DFT results

In₃Ga₂N₅ (Cm) | r²SCAN+D3(BJ) | theoretical minimum direct energy gap: 0.510 eV
PbIBr (P4/nmm) | WC | theoretical minimum direct energy gap: 1.760 eV
InGaSSe (P3m1) | HSE06@PBE | theoretical minimum direct energy gap: 1.385 eV
InAlN₂ (P3m1), P = 10 GPa | GW (G₀W₀@PBE) | theoretical minimum direct energy gap: 2.135 eV; vs experimental value: Al0.5In0.5N (alloy, wurtzite, P63mc): optical gap = 2.56 eV (film, sputtered on sapphire, degenerate n-type 10^20-10^21 cm-3, Burstein-Moss shifted)
baddeleyite (zirconium oxide) | rVV10 | theoretical minimum direct energy gap: 3.661 eV; vs experimental value: smallest direct gap = 5.3 eV (monoclinic, electron energy loss spectroscopy)
Ba₂BiTaO₆ (Pmm2), +4.5% biaxial strain parallel to (100), zero out-of-plane strain | DFT-PBE | theoretical minimum direct energy gap: 2.120 eV; vs experimental value: Ba2BiTaO6 (R-3): band gap = 3.2 eV (film, 40 nm, optical absorption)
Mo2SSe3 (P3m1) | GW (G₀W₀@PBE) | theoretical minimum direct energy gap: 1.601 eV
Bi₂InGaO₆ (P-6m2), P = 4.5 GPa | PBE0@PBE | theoretical minimum direct energy gap: 3.861 eV